Ni3CoRhNb (R3m, no. 160) | r²SCAN (remark: not the ground state) | E_form -0.2 eV/atom
TaAgCo4 (F-43m) | optB86b-vdW | average DOS within approximately ±0.2 eV of the Fermi level 1.424 states/eV per atom | spin polarization around the Fermi energy -55.48 % | maximum local spin moment 0.802 μ_B
strontium titanium oxide (SrTiO3) (R3c, no. 161) | GW (G0W0 from HSE06) | calculated Eg^dir 3.999 eV [observed: SrTiO3 (Pm-3m): smallest direct gap 3.85 eV (spectroscopic ellipsometry at room temperature)]
Ni3Al2As (R-3m, no. 166) | SCAN (remark: doubtful: it includes the strain energy of another functional's geometry) | E_form -0.4 eV/atom
K2MgH3F (Immm), at 3 GPa | r²SCAN (remark: without LO-TO splitting) | ω_max(Γ) 1396 cm^-1
Na2Cs2SeTe (P4mm, no. 99) | DD-r2SCANH | calculated bandgap 3.8 eV
HgAg2GeTe4 (I-42m, no. 121) | GGA-PBEsol (remark: doubtful: two programs disagree under PBEsol) | lattice thermal conductivity κL along c at 300 K 1.152 W/m-K
Hg3Zn3SeTe5 (Pmm2, no. 25) | r²SCAN | E_form -0.4 eV/atom
Rb3CO3F (P6_3/m, no. 176) | SG4 (remark: doubtful) | directionally averaged hole effective mass (harmonic mean) 4.834 m0
CuNiRuNb (P-1, no. 2) | HSE | average DOS within approximately ±0.4 eV of the Fermi level 0.249 states/eV per atom
aluminium arsenide (AlAs) (P4_2/mnm, no. 136), uniaxial [110] strain of -1.2% | r²SCAN | average Poisson strain 0.346 %
Ge4SSeTe2 (R3m, no. 160) | GGA-PBEsol | volume 23 Å^3/atom
InAlCaO4 (P2_1/m, no. 11) | GGA-PBEsol | B0 126 GPa
ordered Ba0.8Sr0.2O (I4/m, no. 87) | r²SCAN | cell parameter a 8.649 Å | c-axis length 5.472 Å | ρ 5.817 g/cm3 | average distance from each atom to its closest neighbor 2.665 Å | minimum distance from O to its nearest neighbors 2.610 Å | maximum first-shell O–neighbour separation r_max 2.879 Å
L12 AlCu3 | AM05 (remark: doubtful: it includes the strain energy of another functional's geometry) | E_form -0.2 eV/atom [observed: AlCu3 (phase not stated): formation enthalpy -16.8 kcal/mol, or -0.182 eV/atom (298 K)]
Ag2Cu2MgSr (P-3m1, no. 164), keeping the SrMgCu2Zn2 lattice | r2SCAN+SOC | average DOS within approximately ±0.2 eV of the Fermi level 0.357 states/eV per atom